| Crystal | Symmetry | Functional | Remark | Result | measured |
|---|---|---|---|---|---|
| Lu2S3 | Pnma | r²SCAN+rVV10 | - | atomic volume 20.0 Å3/atom | - |
| LiTa2NSe2 | R-3m | r²SCAN | - | net spin moment 0.00 μB/atom | - |
| Mn2In2O7 | Fd-3m | r²SCAN+U | - | computed bandgap energy 1.78 eV | - |
| KBe₂F₅ | I4̄2m | r²SCAN+rVV10 | - | formation enthalpy -3.38 eV per atom | - |
| TiBe3 | R-3m | r²SCAN | - | compression modulus 129 GPa | - |
| zinc-blende CuCl | F4̄3m | AFQMC on cohesion (with the RPA's size correction) | - | AFQMC cohesive energy 3.16 eV per atom; correlation fraction of the cohesive energy (E_coh^corr/E_coh) 40 % | cohesive energy 142.7 kcal/mol |
| SnP7 | R-3 | an optimally tuned hybrid (PBE-based) | - | optimally tuned α_SR 20.5 %; position variance ⟨r²⟩ − ⟨r⟩² of the tuning Wannier function 7.73 Å² | - |
| Th2CF2 | R-3m | r²SCAN+rVV10 | - | energy relative to competing phases 31 meV atom⁻¹; N(E_F) 0.31 per eV per atom | - |
| CrNbCl₆ | C2/m | r²SCAN+U+rVV10 | the magnetic order is undecided | net spin moment 0.38 μB/atom | - |
| YPt2Si2 | P4/nmm | r²SCAN | - | computed bandgap energy 0.00 eV | band gap 0 eV (a metal, no gap) |
| Mn₇O₈ | I4/mmm | PBE+U | - | formation enthalpy -1.96 eV per atom | - |
| Mo₃Ru₄Pd | P6̄m2 | r²SCAN | - | net spin moment 0.00 μB/atom | - |
| Zr₆Os₇Si₅ | P6̄2m | GGA-PBE | - | atomic volume 16.4 Å3/atom | - |
| Rb₂HgSe | Fm3̄m | r²SCAN+rVV10 | - | volumetric mass density 5.51 g cm⁻³; E_coh 2.19 eV per atom | - |
| LiFeMoI₆ | P312 | r²SCAN+U+rVV10 | - | atomic volume 33.1 Å3/atom | - |
| BaGa₂Te₄ | I4̄ | r²SCAN+rVV10 | - | volumetric mass density 5.17 g cm⁻³; energy relative to competing phases 62 meV atom⁻¹; E_coh 3.48 eV per atom | - |